We ran DFT-r2SCAN on MgAl$_{2}$Se$_{4}$ (R$\bar{3}$m) and found that its ρ is 3.79 g/cm^3, its decomposition energy (negative if stable) is 27 meV atom⁻¹ and its crystal binding energy relative to isolated atoms is 3.86 eV per atom. We ran DFT-r2SCAN on Ta2Re (P-3m1) and found that its ρ is 18.20 g/cm^3, its crystal binding energy relative to isolated atoms is 8.11 eV per atom and its DOS at E$_{F}$ is 0.49 per eV per atom. When P$_{8}$Se$_{12}$ (P$\bar{1}$) is calculated with r2SCAN+D4, the E$_{f}$ is -0.02 eV per atom. We ran DFT-r2SCAN on EuOCl (R-3m) and found that its ρ is 5.37 g/cm^3, its decomposition energy (negative if stable) is 28 meV atom⁻¹ and its crystal binding energy relative to isolated atoms is 4.97 eV per atom. Measurements on EuOCl (P4/nmm) find a density of 6.42 g/cm³. We ran DFT-PBE on Pa2Mo3Al (P63/mmc) and found that its E$_{f}$ is -0.09 eV per atom. When BaPbWO$_{5}$ (C2/m) is calculated with PBEsol, harmonic, the lowest zone-centre optic phonon wavenumber calculated with PBEsol (negative when imaginary) is 44 cm-1, the PBEsol maximum zone-center phonon frequency without the nonanalytic term is 890 cm-1, the lowest cell-doubling zone-boundary phonon frequency from PBEsol (imaginary frequencies given as negative) is -17 cm-1, the PBEsol minimum phonon frequency ω$_{min}$ (negative if imaginary, otherwise set to 0) is -17 cm-1 and the maximum phonon frequency (PBEsol) is 895 cm-1. We ran HSE06+D3 on Cu4TiSe4 (P-43m) and found that its calculated E$_{g}$ (direct) is 2.33 eV, its ρ is 6.00 g/cm^3 and its decomposition energy (negative if stable) is -2 meV atom⁻¹. As measured, it has a smallest direct gap of 1.35 eV (cubic, Cu-disordered, powder, UV-Vis spectrophotometry). We ran DFT-r2SCAN on ScRh3 (Pm-3m) and found that its E$_{f}$ is -0.65 eV per atom. When ScRh3 (Pm-3m) is measured, the formation enthalpy is -206.8 kJ/mol (powder, direct synthesis calorimetry).